rVV10 run on orthorhombic ordered SnTe0.5Se0.5 [Pmc21] finished: calculated band gap = 0.54 eV
HSE06 run on CuSe [P4/nmm] finished: calculated band gap = 0.00 eV
PBE+D3(BJ) run on rhombohedral ordered InP0.4As0.6 [R3m] finished: calculated band gap = 0.00 eV [expt.: InP0.4As0.6 (alloy, F-43m): band gap 0.79 eV (film, 77 K, photoluminescence)]
r2SCAN run on tetragonal Sr2HfZrO6 (strontium hafnium zirconium oxide) [P4/mmm] finished: calculated band gap = 4.04 eV
PBE run on HfZrO4 [Cmmm], +1.6% uniaxial strain along [001] finished: calculated band gap = 3.73 eV
PBE run on monoclinic Si6C5Ge [Cm], ε_biax = +1% in the (001) plane, all other strains zero finished: calculated band gap = 0.00 eV
HSE06 run on B1 calcium sulfide, external pressure of 6 GPa finished: calculated band gap = 3.40 eV [expt.: CaS (Fm-3m) at ambient pressure: band gap 4.4 eV]
PBE run on orthorhombic Sc2InB2N5 [Immm], external pressure of 6 GPa finished: calculated band gap = 0.00 eV
HSE06 run on tetragonal ordered ZnSe0.25Te0.75 [I-42m] finished: calculated band gap = 2.10 eV
PBEsol run on HfSi5N8 [Pm], on the lattice of GeSi5N8 finished: calculated band gap = 3.07 eV
GW (G₀W₀@LDA) run on hexagonal diamond silicon finished: calculated band gap = 1.01 eV [expt.: band gap 1.2 eV (4-layer polytype, optical transmission)]
HSE06 run on rhombohedral copper gallium oxide (CuGaO2) [R3m] finished: calculated band gap = 0.00 eV [expt.: CuGaO2 (phase not stated): optical gap 3.6 eV (direct absorption edge, at F and L points)]
PBE run on theta-alumina [C2/m], shear strain of +2.25% between the [001] and [010] directions finished: calculated band gap = 4.46 eV [expt.: unstrained Al2O3 (θ, C2/m): band gap 7.4 eV]
HSE06@PBE run on Al2PAs [R3m], +0.5% uniaxial strain along [0001] finished: calculated band gap = 2.04 eV
PBE+D4 run on orthorhombic GaAl5As6 (gallium aluminum arsenide) [Pmm2], biaxially strained by -3% in the (001) plane finished: calculated band gap = 1.23 eV
HSE06 run on cubic perovskite lead metastannate finished: calculated band gap = 2.77 eV [expt.: PbSnO3 (Fd-3m): band gap 2.8 eV (powder, UV-vis diffuse reflectance)]
PBE run on wurtzite aluminum antimonide [P63mc], ε_biax = +1% in the (11-20) plane, all other strains zero finished: calculated band gap = 0.89 eV [expt.: unstrained AlSb (phase not stated): band gap 1.6 eV (indirect, approximate absorption edge, optical absorption)]
PBEsol run on tetragonal Ba2MnVO6 (barium manganese vanadium oxide) [P4/mmm] finished: calculated band gap = 0.00 eV
PBE0@PBE run on tetragonal ZnPbO2 (zinc lead oxide) [P4mm] finished: calculated band gap = 3.57 eV
rev-vdW-DF2 run on monoclinic CuSn2GeO4 [Cm], external pressure of 2 GPa finished: calculated band gap = 0.00 eV
GW (G₀W₀@PBE) run on cubic ordered Sn0.25Si0.75C [P-43m], uniaxial [111] strain of +1%, laterally clamped finished: calculated band gap = 2.41 eV
RPBE run on SnPt3S2Se6, sheet, -1.6% uniaxial strain along a shortest lattice vector finished: calculated band gap = 0.92 eV
PBE run on Ru3PtRh2 [P3m1], -2% biaxial strain in the (0001) plane finished: calculated band gap = 0.00 eV
PBEsol run on hexagonal triiron silicide (Fe3Si) [P63/mmc] finished: calculated band gap = 0.00 eV [expt.: Fe3Si (Fm-3m): band gap 0 eV (metallic, no gap)]